Computed values

1. MnZnO2 (No. 156), ferromagnetic (0001) sheets with alternating magnetization: DFT-PBEsol maximum local spin moment 4.319 μB, energy relative to the FM-initialized state -3.04 meV per Mn atom
2. GeFe4O7 (No. 143): PBE+U maximum local spin moment 4.230 μB
3. CrHf4NbN6 (P-3m1), +2.4% uniaxial strain along [0001], other dimensions held: HSEsol maximum local spin moment 2.457 μB
4. Sr4TiCr2O10 (Imm2): DFT-r2SCAN maximum local spin moment 2.020 μB
5. lead nickel tungstate (No. 225): mBJ maximum local spin moment 1.799 μB
6. Cu2CoSiS4 (No. 121): LAK maximum local spin moment 2.424 μB
7. cesium manganese iodide (No. 194), (0001) plane strained biaxially by -3.6%, remaining dimensions unchanged: PBE+U maximum local spin moment 4.562 μB; vs measured: unstrained CsMnI3 (P63/mmc): ordered moment 3.7 μB (powder, for Mn, neutron diffraction)
8. manganese gallate (No. 227): DFT-r2SCAN maximum local spin moment 4.445 μB; vs measured: ordered moment 3.6 μB (spinel, for Mn, Mn2+ on tetrahedral A sites, neutron diffraction)
9. LiVF4 (I41md): HSE03 maximum local spin moment 1.863 μB
10. Sr3NiV2O9 (No. 164): PBE+U maximum local spin moment 1.780 μB
11. MgCuW2O8 (No. 3): DFT-PBE maximum local spin moment 0.768 μB
12. Na2Mn6AgO12 (No. 147): PBE+U maximum local spin moment 3.710 μB
13. La2FeSiO6 (P-1): PBE+U maximum local spin moment 3.720 μB
14. CdNiF4 (No. 140): PBE+U maximum local spin moment 1.840 μB
15. Ba2MnMoO6 (No. 225): PW91 maximum local spin moment 3.405 μB; vs measured: ordered moment 3.87 μB (for Mn, in a non-collinear model, at 1.5 K, by neutron diffraction, on a powder)
16. Sb2Sr2ZnFe2O8 (I4/mmm): PBE+D3(BJ) maximum local spin moment 2.309 μB
17. CsMnF5 (Pmc21): PBE+U maximum local spin moment 2.960 μB
18. V4FeSi (No. 124): DFT-PBE maximum local spin moment 0.000 μB
19. Co3SiO5 (No. 31): PBE+U maximum local spin moment 2.710 μB
20. SbMnO3 (I4mm): DFT (LDA) maximum local spin moment 3.559 μB
21. K3LiFe2F9 (P4/mmm): DFT-r2SCAN maximum local spin moment 4.040 μB
22. Cr6PAs3 (Cmc21): DFT-PBE maximum local spin moment 2.450 μB
23. Sr3TiRuO7 (No. 107), (110) biaxial strain, ε = -1.5%: DFT-PBEsol (remark: doubtful) maximum local spin moment 0.180 μB
24. FeZrO3 (R-3): DFT-r2SCAN maximum local spin moment 3.670 μB
25. Pb2FeTaO6 (Fm-3m), spins alternating (001) planes: DFT-r2SCAN maximum local spin moment 3.959 μB, energy difference E − E(FM start) -8.77 meV per Fe atom; vs measured: Pb2FeTaO6 (alloy, R3m): ordered moment 3.08 μB (for Fe, 10 K, neutron powder diffraction)
26. EuCr4Tl8 (No. 139): PBE+U maximum local spin moment 6.760 μB
27. CdCl2-type NiCl2 (R-3m), +1% biaxial strain in the (0001) plane: DFT (LDA) maximum local spin moment 1.410 μB, E(ε) − E(0) 1.519 meV per atom, average in-plane stress (tensile positive) 1.352 GPa; vs measured: unstrained NiCl2 (R-3m): ordered moment 2.11 μB (for Ni)
28. La2CoVO6 (No. 14): DFT-r2SCAN maximum local spin moment 2.640 μB
29. rutile NiF2 (P42/mnm): DFT-r2SCAN maximum local spin moment 1.692 μB; vs measured: ordered moment 2 μB (rutile, for Ni)
30. Cd2MnB2O6 (P-1): DFT-r2SCAN maximum local spin moment 4.570 μB
31. Ca6MnN5 (No. 193), spin-polarized, FM: DFT-PBE maximum local spin moment 1.708 μB
32. Ba4ZrMn3O12 (No. 166): DFT-r2SCAN maximum local spin moment 2.810 μB